Calculated properties

[DFT-PBE] ThB2C (space group Pmma, #51): volume per atom = 12.3 A^3/atom
[DFT-r2SCAN] SrInAsO (space group P3m1): volume per atom = 23.2 A^3/atom
[DFT-r2SCAN] LiTiNb2In2 (space group P4/mmm, #123): volume per atom = 18.7 A^3/atom
[r2SCAN+rVV10] Ca3InN (space group Pm-3m, #221): volume per atom = 23.6 A^3/atom
[HSE06+D3] BiInSe3 (space group R-3m, #166), NM calculation: volume per atom = 25.7 A^3/atom
[DFT-r2SCAN] MgPd2Sn2 (space group Pmmn, #59): volume per atom = 19.7 A^3/atom
[DFT-r2SCAN] Pt4Be3 (space group I4/mmm, #139): volume per atom = 11.9 A^3/atom
[DFT-HSE06] Na2TiWO6 (space group R3, #146): volume per atom = 11.2 A^3/atom
[DFT-r2SCAN] Na2ZnGe5 (space group I-42d, #122): volume per atom = 20.7 A^3/atom
[r2SCAN+rVV10] SrCaGe (space group Pnma, #62): volume per atom = 30.1 A^3/atom [observed: volume = 30.77 Å³/atom (diffraction)]
[r2SCAN+rVV10] LiNbWO6 (space group R3, #146): volume per atom = 11.4 A^3/atom [observed: LiNbWO6 (P-421m): volume = 11.29 Å³/atom (diffraction)]
[r2SCAN+D4] Ge(SeO3)2 (space group Pa-3, #205): volume per atom = 13.0 A^3/atom
[DFT-r2SCAN] Na2CaGeO4 (space group P21212): volume per atom = 13.7 A^3/atom
[DFT-r2SCAN] BaCd2 (space group Imma, #74): volume per atom = 31.8 A^3/atom
[DFT-r2SCAN] Rb2AgI3 (space group P-62m, #189): volume per atom = 48.8 A^3/atom [observed: Rb2AgI3 (Pnma): volume = 41.90 Å³/atom (diffraction)]
[DFT-r2SCAN] PdBeSi3 (space group P-4m2): volume per atom = 16.5 A^3/atom
[DFT-HSE06] Y3InSb4O16 (space group P2, #3): volume per atom = 12.6 A^3/atom
[DFT-r2SCAN] ZrPtSn (space group Pnma, #62): volume per atom = 19.8 A^3/atom
[DFT-r2SCAN] GaPO4 (space group Pnma, #62): volume per atom = 10.8 A^3/atom [observed: GaPO4 (P3121): volume = 12.74 Å³/atom (293 K, diffraction)]
[DFT-PBE] Na5SnSb4 (space group P4/m, #83): volume per atom = 26.4 A^3/atom
[DFT-PBEsol] MgTiRhIr (space group F-43m): volume per atom = 14.3 A^3/atom
[DFT-r2SCAN] CaCrO4 (space group I41/a): volume per atom = 12.3 A^3/atom [observed: CaCrO4 (I41/amd): volume = 13.89 Å³/atom (diffraction)]
[optB86b-vdW] MgAl2As2S4 (space group P-3m1, #164): volume per atom = 21.9 A^3/atom
[r2SCAN+rVV10] Cs2RbCuS2 (space group C2/c, #15): volume per atom = 36.4 A^3/atom